ScInGa₂O₆ (R3, No. 146), on the lattice of ScAl2InO6 / PBEsol / electron effective mass m*: 0.32 mₑ
HgScF₄ (R-3m, No. 166) / SevenNet-0 (machine-learned potential) / frequency of the lowest Γ-point optical mode (negative values denote imaginary frequencies): 50.99 1/cm
MoSSe (P3m1) / PBE+D3(BJ) / unit-cell edge length a: 3.211 Å / c lattice constant: 24.78 Å / mass density: 6.213 g/cm³ / average nearest-neighbor distance: 2.454 Å / smallest first-neighbour distance of selenium: 2.514 Å / longest Se bond length in the first coordination shell: 2.524 Å [measured: MoSSe (P3m1): a = 3.25 Å (film, 1 layer, 13 K, STM height profile)]
NaCaI₃ (Pnma, No. 62) / PET-OMAD-S (machine-learned potential) / bulk modulus B0: 9 GPa
alpha-NaAlO2 (R-3m), +2.4% biaxial strain in the (0001) plane / PBEsol / electron effective mass m*: 0.37 mₑ
Cu₂ScAlO₄ (P-3m1, No. 164) / SevenNet-0 (machine-learned potential) / frequency of the lowest Γ-point optical mode (negative values denote imaginary frequencies): 58.61 1/cm
Mg₂Cu₄S₃Te₃ (P3m1, No. 156) / LDA / density of states within about 0.4 eV of the Fermi energy: 0.531 states/eV per atom
4H-SiC (P63mc), -2.4% biaxial strain in the (0001) plane, other dimensions held / PBE / computed E_gap: 2.05 eV [measured: unstrained SiC (4H, P63mc): band gap = 3.25 eV (298 K)]
ZrGe₃O₈ (C2/m, No. 12) / MACE-MPA-0 (machine-learned potential) / E_form: -2.14 eV/atom
ScIn₂N₃ (Cmc2₁, No. 36), +1% uniaxial strain along [001], other dimensions held / PBEsol / computed smallest direct gap: 1.755 eV
B1 VC / PBE / bulk modulus B0: 306 GPa
Ta2Nb4AsP5 (Imm2), +1% uniaxial strain along [001] / r2SCAN / volume per atom: 16.2 Å³ per atom
α-ZrSi (Pnma) / PET-MAD-S 1.6 (machine-learned potential) / E_form: -1.00 eV/atom [measured: formation enthalpy = -0.802 eV/atom (FeB type, 298 K)]
Co₄Hf₄Si₇ (I4/mmm, No. 139), -1% uniaxial strain along [001] / MACE-MPA-0 (machine-learned potential) / E(ε) − E(0): 1.421 meV/atom / stress along the uniaxial loading direction (positive for tension): -3.317 GPa
Na₄Cu₂CrO₆ (Cm, No. 8) / r2SCAN / magnetization M: 0.31 μB per atom
half-Heusler MgAuSn, at 3 GPa / PBEsol / density of states within about 0.2 eV of the Fermi energy: 0.330 states/eV per atom / average Fermi velocity: 10.36 10⁵ m/s
Ta₃VN₄O₄ (Cm, No. 8) / CHGNet 0.3.0 (machine-learned potential) (remark: without LO-TO splitting) / highest Γ-point phonon frequency: 959 1/cm
KLuS₂ (R-3m, No. 166), -1.5% biaxial strain in the (10-10) plane / HSE06@PBE / computed E_gap: 3.29 eV [measured: KLuS2 (R-3m): optical gap = 4.03 eV (at room temperature, by photoluminescence excitation, on Eu-doped single-crystalline platelets)]
WSSe, sheet / LDA / in-plane ⟨Y2D⟩: 131.7 N/m
W₂MoVS₈ (Pmm2, No. 25), -2% uniaxial strain along [001] / GFN1-xTB (tight binding) / computed E_gap: 0.00 eV
SrBaZr₂O₆ (Amm2, No. 38) / PBE / volume per atom: 14.8 Å³ per atom
TaW₃C₂ (P6₃/mmc, No. 194), at 12 GPa / LDA (VWN) / computed E_gap: 0.00 eV
CuBiBr4 (R-3m) / PBE (remark: doubtful) / hole effective mass (harmonic mean over directions): 1.187 mₑ
HfNb₃O₈ (I-42m, No. 121) / PBE / volume per atom: 10.9 Å³ per atom
Mn₂CoNi (Pmmm, No. 47) / PW91 (remark: not the ground state; doubtful: it includes the strain energy of another functional's geometry) / E_form: 0.07 eV/atom
Li₄Au₃Cu₃Ge₂ (Cm, No. 8), +1.2% biaxial strain in the (010) plane / PBE / unit-cell edge length a: 8.729 Å / lattice constant b: 5.406 Å / c lattice constant: 9.261 Å / mass density: 7.755 g/cm³ / average nearest-neighbor distance: 2.649 Å / smallest first-neighbour distance of germanium: 2.475 Å
CoNiSi₄ (P4/mmm, No. 123) / PBE / density of states within about 0.2 eV of the Fermi energy: 0.189 states/eV per atom
TiSSe, isolated sheet / LDA / density of states within about 0.2 eV of the Fermi energy: 0.259 states/eV per atom
Zn5S4Se (R3m) / PET-OMAD-S (machine-learned potential) / frequency of the lowest Γ-point optical mode (negative values denote imaginary frequencies): 43.48 1/cm
rhombohedral BaTiO3 (R3m), -3% biaxial strain in the (0001) plane / PBEsol / volume per atom: 12.2 Å³ per atom [measured: unstrained BaTiO3 (R3m): volume = 12.84 Å³/atom (diffraction)]
MgZn₅O₆ (R3, No. 146) / rigid-ion Morse (force field) / frequency of the lowest Γ-point optical mode (negative values denote imaginary frequencies): 115.2 1/cm
Ce₂FeAlO₆ (P4/mmm, No. 123) / PET-OMat-S (machine-learned potential) (remark: without LO-TO splitting) / highest Γ-point phonon frequency: 691 1/cm